Compound	Symmetry	Functional	Remark	Result	measured
(101)-oriented Re5Si3 surface	I4/mcm, tetragonal	DFT (r2SCAN)	-	work function 4.9 eV	-
B4CoPa	Cmmm, orthorhombic	DFT-PBE	-	density 9.44 g/cm³; energy above competing phases -7 meV/atom; cohesive energy 6.75 eV/atom; states at Fermi level 0.64 per eV per atom	-
magnesium-doped GaN with a dopant concentration of 10^15.8 cm⁻³, annealed at 800 °C after growth at 1250 °C, an anion share of 0.9 and a hydrogen partial pressure of 10^−2 bar	-	our DFT code (r2SCAN)	hydrogen from H2 or its compound with the anion, whichever gives it the lower chemical potential	Fermi level at 300 K 0.259 eV; acceptor level 0.218 eV	-
Bi2CTi2	R-3m, rhombohedral	DFT (LDA)	-	magnetic moment 0.0 μB/atom	-
CuS2Zn	P-4m2, tetragonal	DFT (r2SCAN)	-	volume 18 Å³/atom	-
AlF2H	P-1, triclinic	r2SCAN+rVV10	-	magnetic moment 0.0 μB/atom	-
AsS4Tl3	I-43m, cubic	r2SCAN+rVV10	-	volume 27 Å³/atom	AsS4Tl3 (Pnma): volume = 27.39 Å³/atom (diffraction)
MgMo6S8	R-3, rhombohedral	DFT (r2SCAN)	-	formation energy -0.9 eV/atom	-
(110)-oriented Cs2O3Sn surface	Cmcm, orthorhombic	DFT (r2SCAN)	-	ionization potential 3.2 eV	-
(112)-oriented Al2AuIr4Zr surface	P4/mmm, tetragonal	DFT (r2SCAN)	-	work function 5.0 eV	-
20-micron film of 2H AlN doped to a level of 2 x 10^15 per cm³	-	DFT-PBEsol	-	energy above the binaries 0.0 meV per atom	-
Cl2HfS2	P-1, triclinic	HSE06+D3	-	volume 23 Å³/atom	-
(101)-oriented Ag2Ge2Sr surface	I4/mmm, tetragonal	DFT-PBE	-	surface energy 0.8 J/m2	-
1100 °C-grown MoSe2 + 40% WSe2 alloy (anion share 0.65, Nb dopant at 10^20.5 atoms/cm³)	-	HSE06 defect energies with mass action	-	log10 of the holes per cm³ 20.50; log10 of the solubility per cm³ 20.98; supersaturation -0.315 eV	-
wurtzite-derived GeMgN2	-	DFT (r2SCAN)	-	density 4.39 g/cm³; energy above competing phases -251 meV/atom	density = 4.41 g/cm³ (X-ray density, X-ray powder diffraction)
B1 CeS	-	DFT-PBE	-	volume 23 Å³/atom	volume = 24.11 Å³/atom (diffraction)
KSe4Zr2	P2/m, monoclinic	DFT-PBE	-	magnetic moment 0.0 μB/atom	-
Cl6DyNa3	P2_1/c, monoclinic	r2SCAN+rVV10	-	formation energy -2.4 eV/atom	-
Li-O defect in Al6Ga30N36	-	HSE06 level and multiphonon plus radiative capture, with detailed balance	-	DLTS peak temperature 450 K	-
Al2O3: the α-Al2O3(0001) surface with 2 Al and 2 F added, and 1 O removed, structure 6df320	-	our DFT code (PBEsol)	-	energy from the start -0.36 eV	-
Si: silicon with 1 As added and 2 Si removed, structure e92255	-	our DFT code (PBEsol)	-	energy from the start -0.11 eV	-
(011)-oriented PtSi51 surface	P1, triclinic	DFT (r2SCAN)	-	surface energy 1.6 J/m2	-
Ho3Ru2Pt	P-3m1	DFT-PBEsol	4f moments left out	magnetic moment 0.0 μB/atom	-
650 °C-grown GaSb + 20% GaAs alloy (anion share 0.3, Zn dopant at 10^19 atoms/cm³)	-	VASP (PBEsol)	-	log10 of the holes per cm³ 19.23; acceptor level 0.0126 eV; log10 of the compensating charge per cm³ 13.87; log10 of the solubility per cm³ 20.57; supersaturation -0.654 eV	-
(010)-oriented Cl2InO2Tl surface	P2/c, monoclinic	r2SCAN+rVV10	-	semilocal ionisation energy 7.91 eV; semilocal electron affinity 6.10 eV	-
rock-salt CaO	Fm-3m, cubic	DFT (r2SCAN)	-	electronic permittivity by r2SCAN 3.52	electronic permittivity = 3.4 (square of refractive index)
Au(100)|NiO|MgO at −1% strain	-	our DFT code (r2SCAN)	-	work function 3.04 eV; ordering energy 120 meV; film's stress 2.19 N/m; work of separation 0.763 J/m²	-
Ca2Pd3Ge	R-3m	r2SCAN+rVV10	-	volume 18 Å³/atom	-
(10-12)-oriented AuBaP surface	P6_3/mmc, hexagonal	r2SCAN+rVV10	-	work function 2.9 eV	-
GeIrRb	P4/nmm, tetragonal	DFT-PBE	-	formation energy -0.3 eV/atom	-
I2Sc2Si	R-3m, rhombohedral	r2SCAN+rVV10	-	volume 28 Å³/atom	-
I4MgSn	P-3m1, trigonal	r2SCAN+rVV10	-	energy above competing phases 14 meV/atom	-